Simulation summary

Q: What does PBEsol+U give for AuCu3-type TmIn₃?
A: The calculated E_gap is 0.00 eV.
Measurements on it find a band gap of 0 eV (metallic, no gap).

Task: estimate the DFT-LDA result for CaMgSb in I4/mmm.
Answer: calculated E_gap 0.00 eV

Q: What does DFT (PBEsol) give for the (100) surface plane of monoclinic ordered In₀.₅Ga₀.₅S in P2₁/m, monoclinic (12.7 Å thick film)?
A: The calculated E_gap is 0.82 eV.

Task: estimate the HSE12s result for the (11-20) surface of PdNiIn3 in P-3m1 (6.7 Å film).
Answer: calculated E_gap 0.00 eV